DFT results

DFT (PBEsol) predicts that TaWGe2Si2 (C2/m) ((010) plane strained biaxially by +1%) has a lattice constant a of 8.857 Å, a lattice constant b of 3.256 Å, a lattice constant c of 6.626 Å, a density of 10.61 g/cm³, a mean distance to the nearest neighbour of 2.685 Å and a shortest distance from Si to its first shell of neighbours of 2.683 Å.
DFT (PBEsol) gives MgZnSe2 (R3m) (+1% uniaxial strain parallel to [11-20]) a lattice constant a of 4.079 Å, a lattice constant c of 20.09 Å, a density of 4.232 g/cm³, a mean distance to the nearest neighbour of 2.472 Å, a shortest distance from Se to its first shell of neighbours of 2.439 Å and a longest distance from Se to its first shell of neighbours of 2.578 Å.
DFT (PBEsol) gives Cs2Pb2Br3I3 (Cmmm) ((010) plane strained biaxially by +1.5%) a lattice constant a of 12.39 Å, a lattice constant b of 12.56 Å, a lattice constant c of 5.923 Å, a density of 4.687 g/cm³, a mean distance to the nearest neighbour of 3.186 Å and a shortest distance from Br to its first shell of neighbours of 2.984 Å.
DFT (PBEsol) gives CrMoO6 (P4/mmm) a lattice constant a of 3.708 Å, a lattice constant c of 7.353 Å, a density of 4.008 g/cm³ and a mean distance to the nearest neighbour of 1.827 Å.
DFT-LDA gives SrFe2ZrO6 (P4/mmm) (at 9 gigapascals) a lattice constant a of 3.613 Å, a lattice constant c of 7.279 Å, a density of 6.757 g/cm³, a mean distance to the nearest neighbour of 1.950 Å, a shortest distance from O to its first shell of neighbours of 1.804 Å and a longest distance from O to its first shell of neighbours of 1.835 Å.
DFT (PBEsol) gives anatase HfO2 ((001) plane strained biaxially by -0.5%) a lattice constant a of 3.953 Å, a lattice constant c of 10.53 Å, a density of 8.497 g/cm³, a mean distance to the nearest neighbour of 2.042 Å, a shortest distance from Hf to its first shell of neighbours of 2.042 Å and a longest distance from Hf to its first shell of neighbours of 2.121 Å. Measurements on unstrained HfO2 (phase not stated) find a density of 10.108 g/cm³ (X-ray diffraction).
r2SCAN meta-GGA gives pyrophanite (MnTiO3) (R-3) (-4.5% biaxial strain in the (0001) plane) a lattice constant a of 4.893 Å, a lattice constant c of 14.82 Å, a density of 4.892 g/cm³, a mean distance to the nearest neighbour of 1.895 Å, a shortest distance from O to its first shell of neighbours of 1.857 Å and a longest distance from O to its first shell of neighbours of 2.199 Å. In experiments on unstrained MnTiO3 (ilmenite, R-3), a = 5.136, c = 14.279 Å (ceramic, 300 K, hexagonal setting, powder XRD). In experiments on unstrained MnTiO3 (pyrophanite, R-3), the density is 4.54 g/cm³ (specific gravity of mineral).
DFT (PBEsol) predicts that L10 FePd has a lattice constant a of 2.665 Å, a lattice constant c of 3.710 Å, a density of 10.22 g/cm³ and a mean distance to the nearest neighbour of 2.644 Å. As measured, FePd (P4/mmm) has a = 2.73, c = 3.73 Å (L1_0, small primitive tetragonal cell).
DFT (PBEsol) gives IrRhNiAl3 (P4mm) a lattice constant a of 2.956 Å, a lattice constant c of 8.774 Å, a density of 9.418 g/cm³ and a mean distance to the nearest neighbour of 2.536 Å.
DFT (PBE) predicts that Ge4S7Se (R3m) has a lattice constant a of 7.081 Å, a lattice constant c of 17.11 Å, a density of 3.981 g/cm³ and a mean distance to the nearest neighbour of 2.447 Å.
r2SCAN meta-GGA predicts that Hf2W2AlC3 (P-3m1) (+1.5% biaxial strain in the (0001) plane) has a lattice constant a of 3.250 Å, a lattice constant c of 23.59 Å, a density of 12.13 g/cm³, a mean distance to the nearest neighbour of 2.286 Å, a shortest distance from C to its first shell of neighbours of 2.114 Å and a longest distance from C to its first shell of neighbours of 2.354 Å.
DFT (PBE) gives Ga2AlAs2Sb (I-4m2) a lattice constant a of 4.181 Å, a lattice constant c of 17.61 Å, a density of 4.725 g/cm³ and a mean distance to the nearest neighbour of 2.533 Å.
DFT-LDA predicts that CoNiGe2 (Pmc2_1) (-1% uniaxial strain parallel to [010]) has a lattice constant a of 3.358 Å, a lattice constant b of 5.736 Å, a lattice constant c of 5.194 Å, a density of 8.726 g/cm³, a mean distance to the nearest neighbour of 2.288 Å and a shortest distance from Co to its first shell of neighbours of 2.283 Å.
DFT (PBE) predicts that CdZnSeTe (R3m) (-1.6% biaxial strain in the (0001) plane) has a lattice constant a of 4.298 Å, a lattice constant c of 21.59 Å, a density of 5.542 g/cm³, a mean distance to the nearest neighbour of 2.565 Å, a shortest distance from Te to its first shell of neighbours of 2.648 Å and a longest distance from Te to its first shell of neighbours of 2.838 Å.
DFT (PBE) predicts that In2Ga2AlSb5 (Imm2) ((001) plane strained biaxially by +3%) has a lattice constant a of 4.659 Å, a lattice constant b of 23.24 Å, a lattice constant c of 6.188 Å, a density of 4.981 g/cm³, a mean distance to the nearest neighbour of 2.757 Å and a shortest distance from Al to its first shell of neighbours of 2.736 Å.
DFT (PBE) predicts that InGa3N4 (Cm) has a lattice constant a of 12.20 Å, a lattice constant b of 3.304 Å, a lattice constant c of 5.744 Å, a density of 6.163 g/cm³, a mean distance to the nearest neighbour of 1.990 Å and a β of the conventional cell of 117.8 °.
DFT (PBE) predicts that MnAlO3 (P-1) ((001) plane strained biaxially by +2.4%) has a lattice constant a of 4.928 Å, a lattice constant b of 5.065 Å, a lattice constant c of 5.154 Å, a density of 4.333 g/cm³, a mean distance to the nearest neighbour of 1.895 Å and a shortest distance from Mn to its first shell of neighbours of 1.887 Å.
r2SCAN+rVV10 predicts that ScB3N4 (Imm2) (at 3 gigapascals) has a lattice constant a of 2.641 Å, a lattice constant b of 11.69 Å, a lattice constant c of 5.081 Å, a density of 2.826 g/cm³ and a mean distance to the nearest neighbour of 1.516 Å.
DFT (PBE) gives Ni2InSb (Pmn2_1) a lattice constant a of 3.814 Å, a lattice constant b of 6.149 Å, a lattice constant c of 5.812 Å, a density of 8.623 g/cm³, a mean distance to the nearest neighbour of 2.574 Å and a shortest distance from Ni to its first shell of neighbours of 2.509 Å.
r2SCAN meta-GGA gives TaN (P63/mmc) a lattice constant a of 2.907 Å, a lattice constant c of 5.901 Å, a density of 14.99 g/cm³ and a mean distance to the nearest neighbour of 2.235 Å. When it is measured, a = 3.048, c = 4.918 Å (diffraction). When TaN (hexagonal) is measured, the density is 13.7 g/cm³ (298 K).
DFT (PBE) predicts that AlGa3O6 (Cm) (+2% uniaxial strain parallel to [001]) has a lattice constant a of 12.18 Å, a lattice constant b of 3.041 Å, a lattice constant c of 5.955 Å, a density of 5.166 g/cm³, a mean distance to the nearest neighbour of 1.881 Å and a shortest distance from Ga to its first shell of neighbours of 1.857 Å.
r2SCAN meta-GGA gives Pt6Si5 (P2_1/m) (-2% uniaxial strain parallel to [010]) a lattice constant a of 6.240 Å, a lattice constant b of 3.459 Å, a lattice constant c of 15.54 Å, a density of 13.00 g/cm³, a mean distance to the nearest neighbour of 2.397 Å and a shortest distance from Pt to its first shell of neighbours of 2.338 Å. As measured, unstrained Pt6Si5 (P21/m) has a density of 13.373 g/cm³ (X-ray).
DFT (PBEsol) predicts that NbP2 (C2/m) has a lattice constant a of 8.816 Å, a lattice constant b of 3.239 Å, a lattice constant c of 7.491 Å, a density of 5.494 g/cm³, a mean distance to the nearest neighbour of 2.448 Å and a β of the conventional cell of 118.9 °. When NbP2 (C2/m) is measured, the density is 5.392 g/cm³ (X-ray).
DFT (PBE) predicts that BaCuB2O5 (C2) (+1.5% biaxial strain in the (001) plane) has a lattice constant a of 6.591 Å, a lattice constant b of 9.392 Å, a lattice constant c of 4.044 Å, a density of 4.040 g/cm³, a mean distance to the nearest neighbour of 1.590 Å and a shortest distance from Cu to its first shell of neighbours of 1.956 Å. When BaCuB2O5 (C2) is measured, a = 6.485, b = 9.165, c = 3.971 Å (on the paper's own axes).